First-principles data

Task: estimate the PBEsol result for LaCuGe (P63/mmc) (remark: doubtful).
Answer: density of states N(E) averaged over approximately E_F ± 0.2 eV 0.279 states/eV per atom

Q: What does r2SCAN give for a sheet of orthorhombic GeS (Pnma) (3 layers)?
A: The VBM depth below vacuum is 5.10 eV.
When GeS (orthorhombic (GeS-type, Pnma)) is measured, the ionisation energy is 5.7 eV (photoemission).

Task: estimate the LDA result for NiPS3 (nickel hexathiohypodiphosphate) (C2/m, monoclinic).
Answer: largest on-site spin moment 1.030 μB
When NiPS3 (C2/m) is measured, the ordered moment is 1.05 μB (monoclinic layered honeycomb, for Ni, quoted from earlier experiment).

Q: What does PBE+D4 give for GaAlAsBi (R3m, rhombohedral)?
A: The theoretical E_g is 0.00 eV.

Task: estimate the PBEsol result for neutral cobalt on the aluminum site (Co_Al) (10-fold site) in EuCoPdAl9 (P-6m2, hexagonal) (24 atoms per supercell).
Answer: mean outward relaxation of the nearest neighbours around the defect -0.144 angstrom and displacement d_max of the most displaced host atom 0.350 angstrom

Q: What does LDA (VWN) give for HfSnS2Se2 (P2/m, monoclinic)?
A: The density of states N(E) averaged over approximately E_F ± 0.2 eV is 0.219 states/eV per atom.

Q: What does PBE give for sulfur-site tellurium (Te_S) (8-fold site) in RbCu4S3 (P4/mmm, tetragonal) (1 in every 12 substituted) (remark: doubtful)?
A: The density of states N(E) averaged over approximately E_F ± 0.4 eV is 0.389 states/eV per atom.

Task: estimate the PBE result for the (110) surface of ordered Mg0.5Cd0.5O (P4/mmm, tetragonal) (film thickness 11.5 Å).
Answer: VBM depth below vacuum 4.19 eV

Q: What does RPBE give for the (111) surface of Al3Ag (Pm-3m, cubic) (film thickness 14.1 Å) (remark: doubtful: it includes the strain energy of another functional's geometry)?
A: The surface formation energy is 0.54 J m-2.

Task: estimate the PBE result for a thin (110)-oriented layer of NiZn (about 8 Å thick, with iron in place of the outermost zinc).
Answer: average distance from each atom to its closest neighbor 2.469 angstrom, vertical distance between the top and bottom atoms 5.809 angstrom and shortest interatomic distance between a substituted site and the remainder of the film 2.476 angstrom

Q: What does MACE-MPA-0 (machine-learned potential) give for the (0001) surface of Ru3Ga (P6_3/mmc, hexagonal) (film thickness 4.3 Å)?
A: The surface formation energy is 1.84 J m-2.

Task: estimate the HSE03 result for a 2D sheet of Bi2Te3 (dibismuth tritelluride) (R-3m, rhombohedral) (layer count 1).
Answer: electron affinity (EA) 4.28 eV
Experimentally, Bi2Te3 (R-3m) has an electron affinity of 5.2 eV.